Simulation summary

InScAl2O6 [P2_1/c] (biaxially strained by -0.5% in the (001) plane) was studied in PET-MAD-S 1.6 (machine-learned potential), where its volume per atom equals 10.8 Å3/atom.

When unstrained Cu3SbS4 (I-42m) is measured, the volume is 19.55 Å³/atom (diffraction). Within r²SCAN, famatinite Cu3SbS4 [I-42m] (+3% biaxial strain in the (100) plane) is found to have a volume per atom of 19.8 Å3/atom.

CdZn3SeTe3 [P3m1] (at 3 GPa) was studied in Stillinger-Weber (force field), where its volume per atom equals 26.8 Å3/atom.

Measurements on PdSe2 (Pbca) find a volume of 21.20 Å³/atom (diffraction). Within PET-OMat-S (machine-learned potential), pyrite palladium diselenide is found to have a volume per atom of 20.6 Å3/atom.

In3AlO6 [Cm] was studied in PBEsol, where its volume per atom equals 12.7 Å3/atom.

CdZn3S2Se2 [P3m1] was studied in Stillinger-Weber (force field), where its volume per atom equals 22.5 Å3/atom.

Within rev-vdW-DF2, GaBAsSb [R3m] is found to have a volume per atom of 20.2 Å3/atom.

SnSi2 [I4/mmm] was studied in MACE-MPA-0 (machine-learned potential), where its volume per atom equals 19.8 Å3/atom.